DFT results

Na2NiAs2 (Cmcm) was studied in PBE, where its ρ equals 3.947 g/cm³, its mean nearest-neighbour distance equals 2.652 Å, its lattice parameter along the a axis equals 5.989 Å, its unit cell dimension b equals 13.43 Å, its unit-cell parameter c equals 5.326 Å and its mean first-shell distance at the Na site equals 3.359 Å.
iodine(III) fluoride (Cmc2₁) was studied in rev-vdW-DF2, where its ρ equals 4.285 g/cm³, its mean nearest-neighbour distance equals 2.016 Å, its unit-cell parameter c equals 6.847 Å and its average I-site bond length (2 nearest neighbors) equals 1.949 Å.
Ag2In3 (C2/m) was studied in PBEsol, where its ρ equals 8.815 g/cm³.
Within PBEsol, fcc molybdenum is found to have a ρ of 10.27 g/cm³, a mean nearest-neighbour distance of 2.800 Å, a lattice parameter along the a axis of 3.960 Å and an average Mo-site bond length (12 nearest neighbors) of 2.800 Å. Measurements on Mo (cubic, Im-3m) find a density of 10.2 g/cm³.
TaHfCN (R3m) was studied in LDA, where its ρ equals 14.48 g/cm³, its mean nearest-neighbour distance equals 2.208 Å, its lattice parameter along the a axis equals 3.147 Å, its unit-cell parameter c equals 15.46 Å and its average Hf-site bond length (6 nearest neighbors) equals 2.245 Å.
Within rev-vdW-DF2, K₄NCl (P6̄m2) is found to have a ρ of 2.098 g/cm³, a mean nearest-neighbour distance of 2.982 Å, a lattice parameter along the a axis of 5.035 Å, a unit-cell parameter c of 7.421 Å and a mean first-shell distance at the K site of 3.166 Å.
Within PBEsol, Ir4GeSi3 (Pm) is found to have a ρ of 13.36 g/cm³, a mean nearest-neighbour distance of 2.427 Å, a lattice parameter along the a axis of 5.549 Å, a unit cell dimension b of 3.303 Å, a unit-cell parameter c of 6.279 Å and a ∠(a, c) of the conventional cell of 90.13 degrees.
Within rev-vdW-DF2, InBN₂ (P6̄2m) is found to have a ρ of 5.087 g/cm³, a mean nearest-neighbour distance of 1.638 Å, a lattice parameter along the a axis of 5.277 Å and an average In-site bond length (3 nearest neighbors) of 2.040 Å.
strontium aluminum niobate (P4/mmm) was studied in PBE, where its ρ equals 5.268 g/cm³, its mean nearest-neighbour distance equals 2.101 Å, its lattice parameter along the a axis equals 3.957 Å, its unit-cell parameter c equals 7.874 Å and its average Al-site bond length (6 nearest neighbors) equals 1.977 Å.
Ta₂I₂F₁₁ (C2) was studied in r²SCAN+D3(BJ), where its ρ equals 5.213 g/cm³, its mean nearest-neighbour distance equals 1.998 Å, its ∠(a, c) of the conventional cell equals 108.5 degrees and its average Ta-site bond length (6 nearest neighbors) equals 1.919 Å.
Within r²SCAN, CsKAgScCl₆ (F4̄3m) is found to have a ρ of 3.187 g/cm³, a mean nearest-neighbour distance of 2.748 Å, a lattice parameter along the a axis of 10.39 Å and an average Sc-site bond length (6 nearest neighbors) of 2.490 Å.
Within PBE, anti-NiAs-type niobium(III) nitride is found to have a ρ of 8.286 g/cm³, a mean nearest-neighbour distance of 2.213 Å, a lattice parameter along the a axis of 2.982 Å, a unit-cell parameter c of 5.564 Å and a smallest separation between any niobium atom and another atom of 2.213 Å. As measured, it has a = 2.968, c = 5.535 Å (δ', anti-NiAs type, nominal formula, NbNx). As measured, NbN (hexagonal) has a density of 8.4 g/cm³.
zirconium(IV) silicate (F4̄3m) (-1.5% biaxial strain in the (110) plane) was studied in PBEsol, where its ρ equals 2.196 g/cm³, its mean nearest-neighbour distance equals 1.673 Å, its min. Zr–1NN distance equals 1.927 Å, its distance from zirconium to the furthest atom in its first coordination sphere equals 1.945 Å and its ε⊥ (normal to the (110) plane) equals 2.002 %. As measured, unstrained ZrSiO4 (zircon, I41/amd) has a density of 4.7 g/cm³ (298 K).
Within PBEsol, Ba₂LaTaO₆ (Pmm2) is found to have a ρ of 6.473 g/cm³, a mean nearest-neighbour distance of 2.130 Å, a lattice parameter along the a axis of 4.047 Å, a unit cell dimension b of 7.936 Å, a unit-cell parameter c of 5.517 Å and an average Ba-site bond length (6 nearest neighbors) of 2.788 Å.
Within PBEsol, ZrCrN₂ (R3̄m) is found to have a ρ of 7.087 g/cm³, a mean nearest-neighbour distance of 2.131 Å, a lattice parameter along the a axis of 3.136 Å, a unit-cell parameter c of 14.13 Å and an average Cr-site bond length (6 nearest neighbors) of 2.099 Å.
GeZr₂O₆ (Immm) was studied in LDA, where its ρ equals 6.415 g/cm³, its mean nearest-neighbour distance equals 2.098 Å, its lattice parameter along the a axis equals 3.496 Å, its unit cell dimension b equals 4.958 Å, its unit-cell parameter c equals 10.48 Å and its average Ge-site bond length (8 nearest neighbors) equals 2.086 Å.
calcium dichloride (R3̄m) was studied in rev-vdW-DF2, where its ρ equals 2.250 g/cm³, its mean nearest-neighbour distance equals 2.747 Å, its lattice parameter along the a axis equals 4.106 Å, its unit-cell parameter c equals 16.83 Å and its average Ca-site bond length (6 nearest neighbors) equals 2.747 Å. Measurements on CaCl2 (C35, Pnnm) find a density of 2.152 g/cm³.
Within PBEsol, double perovskite Cs₂KBiCl₆ is found to have a ρ of 3.400 g/cm³, a mean nearest-neighbour distance of 2.967 Å, a lattice parameter along the a axis of 11.24 Å and an average Bi-site bond length (6 nearest neighbors) of 2.684 Å. As measured, it has a = 11.089 Å (powder, joint X-ray and neutron Rietveld refinement).
Within PBEsol, orthorhombic calcium difluoride (at 2.5 GPa) is found to have a ρ of 3.640 g/cm³, a mean nearest-neighbour distance of 2.288 Å and a smallest separation between any calcium atom and another atom of 2.262 Å. Experiment gives CaF2 (CaF2 type, Fm-3m) at ambient pressure a density of 3.18 g/cm³.
Within r²SCAN, ordered In₀.₂₅Ga₀.₇₅As (P3m1) is found to have a ρ of 5.356 g/cm³, a mean nearest-neighbour distance of 2.478 Å, a lattice parameter along the a axis of 4.071 Å, a unit-cell parameter c of 13.47 Å and an average As-site bond length (4 nearest neighbors) of 2.505 Å.
Within PBE+D3(BJ), elemental selenium (Pm3̄m) is found to have a ρ of 6.023 g/cm³, a mean nearest-neighbour distance of 2.792 Å, a lattice parameter along the a axis of 2.792 Å and a smallest separation between any selenium atom and another atom of 2.792 Å. In experiments on Se (phase not stated), the density is 4.79 g/cm³ (one of several solid forms).
Within PBE, InGaAlP₃ (P3m1) is found to have a ρ of 3.721 g/cm³, a mean nearest-neighbour distance of 2.414 Å, a lattice parameter along the a axis of 3.987 Å, a unit-cell parameter c of 19.73 Å and an average P-site bond length (4 nearest neighbors) of 2.452 Å.
Within PBE, LuNbN2F2 (P-4m2) is found to have a ρ of 7.630 g/cm³, a mean nearest-neighbour distance of 2.053 Å, a lattice parameter along the a axis of 3.629 Å, a unit-cell parameter c of 5.518 Å and an average Nb-site bond length (4 nearest neighbors) of 2.044 Å.
Within PBE, tantalum monoarsenide (P6₃mc) is found to have a ρ of 10.38 g/cm³, a mean nearest-neighbour distance of 2.543 Å, a lattice parameter along the a axis of 3.332 Å, a unit-cell parameter c of 8.513 Å and a smallest separation between any tantalum atom and another atom of 2.543 Å.
ScZnGaO₄ (R3m) was studied in LDA, where its ρ equals 5.289 g/cm³, its mean nearest-neighbour distance equals 1.945 Å, its lattice parameter along the a axis equals 3.242 Å, its unit-cell parameter c equals 25.26 Å and its average Ga-site bond length (5 nearest neighbors) equals 1.903 Å.
Within PBE, nickel monoaluminide (Amm2) (started as Pm) is found to have a ρ of 5.709 g/cm³, a mean nearest-neighbour distance of 2.467 Å, a lattice parameter along the a axis of 3.550 Å, a unit cell dimension b of 7.606 Å, a unit-cell parameter c of 7.383 Å and a smallest separation between any nickel atom and another atom of 2.357 Å. Experiment gives NiAl (B2, Pm-3m) a density of 5.98 g/cm³.
Cs2Cu2Br5I (Fmm2) was studied in PBE, where its ρ equals 4.393 g/cm³, its mean nearest-neighbour distance equals 2.724 Å, its lattice parameter along the a axis equals 11.40 Å, its unit cell dimension b equals 11.44 Å and its unit-cell parameter c equals 10.66 Å.
RbKCa2F6 (Fm-3m) (+1% uniaxial strain along [001]) was studied in r²SCAN, where its ρ equals 2.995 g/cm³, its mean nearest-neighbour distance equals 2.407 Å, its min. K–1NN distance equals 3.138 Å, its distance from potassium to the furthest atom in its first coordination sphere equals 3.155 Å and its average transverse strain equals -0.136 %.
Within PBEsol, NiCu (Cmmm) is found to have a ρ of 9.368 g/cm³, a mean nearest-neighbour distance of 2.418 Å, a lattice parameter along the a axis of 2.576 Å, a unit cell dimension b of 4.094 Å, a unit-cell parameter c of 4.110 Å and a smallest separation between any nickel atom and another atom of 2.418 Å.
Within PBEsol, mercury gallium sulfide (Ama2) is found to have a ρ of 4.970 g/cm³, a lattice parameter along the a axis of 7.693 Å, a unit cell dimension b of 7.718 Å and a unit-cell parameter c of 10.54 Å. In the lab, HgGa2S4 (defect chalcopyrite, I-4) shows a density of 5 g/cm³.
Within PBE, Bi₂RuAlO₆ (Pmm2) is found to have a ρ of 8.645 g/cm³, a mean nearest-neighbour distance of 2.004 Å, a lattice parameter along the a axis of 3.912 Å, a unit cell dimension b of 7.788 Å, a unit-cell parameter c of 4.047 Å and an average Al-site bond length (5 nearest neighbors) of 1.908 Å.
Within PBE, hexagonal close-packed elemental thallium is found to have a ρ of 10.92 g/cm³, a mean nearest-neighbour distance of 3.462 Å, a lattice parameter along the a axis of 3.600 Å, a unit-cell parameter c of 5.538 Å and an average Tl-site bond length (12 nearest neighbors) of 3.531 Å. Experiment gives it a density of 11.85 g/cm³ (hex) and a = 3.457, c = 5.525 Å (hcp, 291 K).